Simulation summary

| Crystal | Space group | Theory | Volume [Å3/atom] | lab value |
|---|---|---|---|---|
| chromium niobate | P2/c | r2SCAN+U | 10.7 | - |
| calcite-type indium borate | R-3c | DFT (r2SCAN) | 10.5 | volume 10.36 Å³/atom (296 K, diffraction) |